First-principles data

Q: What does GGA-PBEsol give for orthorhombic MnFe11Pt2Pd2 (space group No. 38) (-1.6% (100) biaxial strain)?
A: The maximum first-shell bond length around palladium is 2.669 angstrom and the strain along the (100) plane normal is 2.090 %.

Task: estimate the r²SCAN result for InSiGe2C3N (space group Pm).
Answer: hole effective mass m_h* harmonically averaged over directions 0.506 m_e

Q: What does LDA give for NiCuAl4 (space group P3m1) (-3% biaxial strain in the (10-10) plane)?
A: The density of states within about 0.2 eV of the Fermi energy is 0.338 states/eV per atom.

Task: estimate the r²SCAN result for Ti5Al2C3 MAX phase.
Answer: length of lattice vector a 3.064 angstrom, c-axis lattice parameter 48.52 angstrom, mass per unit volume 4.160 g/cm3, average nearest-neighbor distance ⟨d_NN⟩ 2.256 angstrom, minimum first-shell distance around Ti 2.070 angstrom and maximum first-shell bond length around titanium 2.192 angstrom
When it is measured, a = 3.064, c = 48.23 Å (powder, X-ray diffraction).

Task: estimate the HSE result for La4BiS7 (space group P-4m2).
Answer: density of states within about 0.4 eV of the Fermi energy 0.194 states/eV per atom

Task: estimate the HLE16 result for K2CdSnCl6 (space group R3).
Answer: direction-averaged optical dielectric constant 2.803, long-wavelength index of refraction (isotropic average) 1.674 and extraordinary minus ordinary refractive index -0.013

Task: estimate the HSE result for trigonal Sc2C (space group No. 164) (P = 4 GPa).
Answer: computed electronic band gap 0.00 eV

Q: What does r²SCAN give for tetragonal La2Ru3CoZn4 (space group No. 115) (remark: doubtful)?
A: The net magnetization is 0.15 μB/atom.

Q: What does HSE06+D3 give for monoclinic C6H12 (space group No. 14) (P = 1 GPa)?
A: The computed electronic band gap is 8.23 eV.

Task: estimate the r²SCAN result for V3Co4Si (space group Pmmm).
Answer: volume 11.6 A^3/atom

Q: What does LDA give for tetragonal Au5Zn4Ge (space group No. 123)?
A: The density of states within about 0.2 eV of the Fermi energy is 0.227 states/eV per atom.

Task: estimate the HSE result for tetragonal La2Li3AlGa4 (space group No. 115).
Answer: computed electronic band gap 0.00 eV